According to r2SCAN, SrPbTi2SnO8 (Cm) (remark: without LO-TO splitting) has a maximum zone-center phonon frequency (no LO-TO splitting) of 667 1/cm. At the r2SCAN level, W5Au (Cmmm) (remark: without LO-TO splitting) shows a maximum zone-center phonon frequency (no LO-TO splitting) of 205 1/cm. At the LDA level, PbHg2MgTe4 (I-4) (remark: without LO-TO splitting) shows a maximum zone-center phonon frequency (no LO-TO splitting) of 250 1/cm. At the optB88-vdW level, 3R-tantalum(IV) sulfide (R3m) (ε_[0001] = -3%, uniaxial) (remark: without LO-TO splitting) shows a maximum zone-center phonon frequency (no LO-TO splitting) of 404 1/cm. In experiments on unstrained TaS2 (2H, P63/mmc), the highest zone-centre phonon is 404 cm⁻¹ (single crystal, 300 K, Raman spectroscopy). At the SevenNet-l3i5 (machine-learned potential) level, Ti5W (P-1) (remark: without LO-TO splitting) shows a maximum zone-center phonon frequency (no LO-TO splitting) of 191 1/cm. At the PET-OMAD-S (machine-learned potential) level, NbV2SiC4 (P3m1) (remark: without LO-TO splitting) shows a maximum zone-center phonon frequency (no LO-TO splitting) of 749 1/cm. At the SG4 level, Mg2Zn4S3Te3 (P3m1) (remark: without LO-TO splitting) shows a maximum zone-center phonon frequency (no LO-TO splitting) of 382 1/cm. At the PBEsol level, Cd2HgTe3 (P3m1) (remark: without LO-TO splitting) shows a maximum zone-center phonon frequency (no LO-TO splitting) of 149 1/cm. At the HSE06 level, YHfPtPd (F-43m) (remark: without LO-TO splitting) shows a maximum zone-center phonon frequency (no LO-TO splitting) of 177 1/cm. At the PET-OMat-S (machine-learned potential) level, TiCuAg (I4mm) (remark: without LO-TO splitting) shows a maximum zone-center phonon frequency (no LO-TO splitting) of 245 1/cm. According to r²SCAN+D3(BJ), HfZrSe3Te (P3m1) (ε_[1-100] = -1.5%, uniaxial) (remark: without LO-TO splitting) has a maximum zone-center phonon frequency (no LO-TO splitting) of 256 1/cm. At the GAM level, CuAgIn2S4 (I-4) (remark: without LO-TO splitting) shows a maximum zone-center phonon frequency (no LO-TO splitting) of 294 1/cm. At the PBEsol level, TaPt (P4/nmm) (remark: without LO-TO splitting) shows a maximum zone-center phonon frequency (no LO-TO splitting) of 181 1/cm. According to r2SCAN, CdGeN2 (cadmium germanium nitride) (I-42d) (remark: without LO-TO splitting) has a maximum zone-center phonon frequency (no LO-TO splitting) of 785 1/cm. At the r2SCAN level, YAgSe2 (P3m1) (remark: without LO-TO splitting) shows a maximum zone-center phonon frequency (no LO-TO splitting) of 210 1/cm. At the HSE06 level, BaSr3Zn2 (P4mm) (+2% uniaxial deformation along [001], cell otherwise fixed) (remark: without LO-TO splitting) shows a maximum zone-center phonon frequency (no LO-TO splitting) of 106 1/cm.